Calculated properties

## MgZnTe₂ in P4̄m2, no. 115, +1% biaxial strain in the (001) plane, other dimensions held
PBE+D3 results
hole eff. mass (directional harmonic avg.): 0.267 m_e
strain energy Es: 1.726 meV atom⁻¹
average in-plane stress (σxx + σyy)/2 (tensile > 0): 0.858 GPa

## Ti₂Ag in I4/mmm, no. 139, on the lattice of Ti2Cd
LAK results
DOS within ~0.2 eV of EF: 0.878 states/eV per atom
Fermi velocity averaged over the Fermi surface: 3.060 10⁵ m/s

## Li₃Sb in Fm3̄m, no. 225, -0.8% uniaxial strain along [110]
PBE results
volume: 17.6 Å3/atom
measured: unstrained Li3Sb (Fm-3m): volume = 17.75 Å³/atom (diffraction)

## rock-salt AgBr
MACE-MPA-0 (machine-learned potential) results
ΔHf: -0.45 eV per atom
measured: formation enthalpy = -100.37 kJ/mol (298 K)

## ScInAl₂N₄ in P4mm, no. 99
SCAN results
theoretical Eg (direct): 1.238 eV

## B₂NP in I4̄2d, no. 122, +1% biaxial strain in the (110) plane
GFN1-xTB (tight binding) results
strain energy Es: 3.166 meV atom⁻¹
average in-plane stress (σxx + σyy)/2 (tensile > 0): 5.750 GPa

## MgZn2O3 in I4/mmm, -1.5% uniaxial strain along [001]
PET-OMat-S (machine-learned potential) results
orientation-averaged phonon thermal conductivity at 300 K: 8.505 W m⁻¹ K⁻¹
300 K lattice thermal conductivity (LTC) transverse to the c axis: 8.822 W m⁻¹ K⁻¹
isotopically pure lattice thermal conductivity κ_pure at 300 K, averaged over x, y and z: 8.586 W m⁻¹ K⁻¹

## NaCl-type LiI
PBEsol results
remark: without LO-TO splitting
highest phonon wavenumber at q = 0 (without LO–TO splitting): 164 1/cm
measured: LiI (Fm-3m): highest zone-centre phonon = 144 cm⁻¹ (film, far-infrared transmission)

## InAl₂N₃ in P3m1, no. 156
PBEsol results
elastic stiffness coefficient c33: 380.0 GPa
elastic stiffness coefficient c44: 68.63 GPa
Poisson's ratio (Voigt–Reuss–Hill average): 0.290
theoretical Vickers hardness (Hv, empirical model): 12.83 GPa
vL (polycrystal): 7.695 km/s
shear sound speed (polycrystalline): 4.188 km/s

## zinc-blende GaAs, at 6 GPa
PBEsol results
bulk modulus B: 97 GPa
measured: GaAs (zincblende, F-43m) at ambient pressure: bulk modulus = 75.5 GPa (300 K)

## rock-salt CaS in Fm3̄m, no. 225, at 2 GPa
PBEsol results
bulk modulus B: 70 GPa
measured: CaS (Fm-3m) at ambient pressure: bulk modulus = 56.7 GPa (298 K, isothermal)

## bromellite (BeO), -0.5% biaxial strain in the (0001) plane
MACE-MPA-0 (machine-learned potential) results
strain energy Es: 0.527 meV atom⁻¹
average in-plane stress (σxx + σyy)/2 (tensile > 0): -2.417 GPa